{"compound": "hexagonal ordered Ba0.5Sr0.5ZrS3", "space_group": "P-6m2, hexagonal", "method": "PET-OMAD-S (machine-learned potential)", "E_f [eV/atom]": -1.76}
{"compound": "niobium ditelluride", "system": "2D sheet", "method": "WC", "remark": "doubtful", "density of states N(E) averaged over approximately E_F ± 0.2 eV [states/eV per atom]": 0.735}
{"compound": "trigonal YLaAl2O6", "space_group": "P-3m1, trigonal", "method": "r2SCAN meta-GGA", "directional harmonic mean hole mass ⟨1/m_h*⟩⁻¹ [mₑ]": 1.770}
{"compound": "monoclinic ordered RbTa0.5Nb0.5O3", "space_group": "Pm, monoclinic", "system": "constrained to the K2TaNbO6 lattice", "method": "BLYP", "CBM effective mass [mₑ]": 0.44}
{"compound": "ordered W0.5Mo0.5Se2", "system": "2D sheet", "method": "LAK", "E_vac − E_VBM [eV]": 5.34}
{"compound": "hexagonal MoRe6Co", "space_group": "P-6m2, hexagonal", "system": "biaxial ε_∥ = +1%, (11-20) plane", "method": "DFT (PBEsol)", "cell length a [angstrom]": 5.478, "unit-cell edge length c [angstrom]": 4.445, "theoretical density [g/cm³]": 18.46, "average nearest-neighbor distance [angstrom]": 2.671, "d_min(Mo–first shell) [angstrom]": 2.701, "longest Mo–X distance (X = first-shell neighbor) [angstrom]": 2.743}
{"compound": "tetragonal La6ZnGeC2", "space_group": "P4/mmm, tetragonal", "method": "DFT (PBEsol)", "density of states N(E) averaged over approximately E_F ± 0.2 eV [states/eV per atom]": 0.969}
{"compound": "trigonal In3PSb2", "space_group": "P3m1, trigonal", "method": "r2SCAN meta-GGA", "remark": "doubtful: it includes the strain energy of another functional's geometry", "E_f [eV/atom]": -0.23}
{"compound": "cubic Co2FeGa", "space_group": "Fm-3m, cubic", "method": "PET-OMat-S (machine-learned potential)", "v_L (polycrystal) [km/s]": 5.956, "isotropic aggregate V_S [km/s]": 3.146, "θ_D from elastic constants [K]": 461.2}
{"compound": "monoclinic TiWAl6", "space_group": "C2/m, monoclinic", "method": "PET-MAD-S 1.6 (machine-learned potential)", "lowest optical-branch frequency at the BZ center (negative for an imaginary mode) [cm-1]": 151.6}
{"compound": "cubic K3InCl6", "space_group": "Fm-3m, cubic", "system": "under an applied pressure of 4.5 GPa", "method": "r2SCAN meta-GGA", "remark": "doubtful", "directional harmonic mean hole mass ⟨1/m_h*⟩⁻¹ [mₑ]": 1.713}
{"compound": "α-PbO2-type germanium dioxide", "measured": "GeO2 (phase not stated): density 4.228 g/cm³ (given as specific gravity)", "method": "DFT (PBEsol)", "cell length a [angstrom]": 4.326, "unit-cell parameter b [angstrom]": 5.346, "unit-cell edge length c [angstrom]": 4.792, "theoretical density [g/cm³]": 6.271, "average nearest-neighbor distance [angstrom]": 1.875}
{"compound": "monoclinic Ba2SrTi3O9", "space_group": "Cm, monoclinic", "system": "biaxial ε_∥ = +2.25%, (001) plane", "method": "SevenNet-l3i5 (machine-learned potential)", "strain-induced change in total energy [meV per atom]": 4.358, "⟨σ_∥⟩ (tension positive) [GPa]": 2.258}
{"compound": "orthorhombic TaVN2", "space_group": "Amm2, orthorhombic", "method": "DFT (PBE)", "density of states N(E) averaged over approximately E_F ± 0.4 eV [states/eV per atom]": 0.153}
{"compound": "CaF2", "space_group": "Fm-3m", "system": "-1% biaxial strain in the (001) plane", "measured": "unstrained CaF2 (fluorite, Fm-3m): highest zone-centre phonon 320 cm⁻¹ (Raman spectroscopy)", "method": "DFT (PBE)", "remark": "without LO-TO splitting", "highest optical phonon frequency at Γ [cm-1]": 318}
{"compound": "Sn2SrCaTi4O12", "space_group": "I4/mmm", "method": "DFT-LDA", "remark": "without LO-TO splitting", "highest optical phonon frequency at Γ [cm-1]": 854}